Compound; Space group; System; measured; Theory; Volume [Å³/atom]
Nb1 S7 Se1 W3; P3m1; -; -; GFN1-xTB (tight binding); 17.1
β-gallium telluride; -; -; GaTe (C2/m): volume 29.94 Å³/atom (diffraction); rev-vdW-DF2; 30.8
Al1 Ga1 P2; P3m1; -; -; SevenNet-l3i5 (machine-learned potential); 20.8
alpha-CsCl; Pm-3m; -; volume 35.04 Å³/atom (diffraction); SevenNet-l3i5 (machine-learned potential); 37.5
Ge2SbGaTe5; P3m1; -1.5% biaxial strain in the (0001) plane; -; DFT (LDA); 26.0
titanium orthosilicate; Cmmm; (001) in-plane biaxial strain of -0.8%; -; DFT-PBE; 9.3
Ga1 In1 Sb2; P3m1; -; -; r2SCAN+D3(BJ); 31.5
LaYSc2O6; R32; at 8 GPa; -; DFT-PBE; 12.5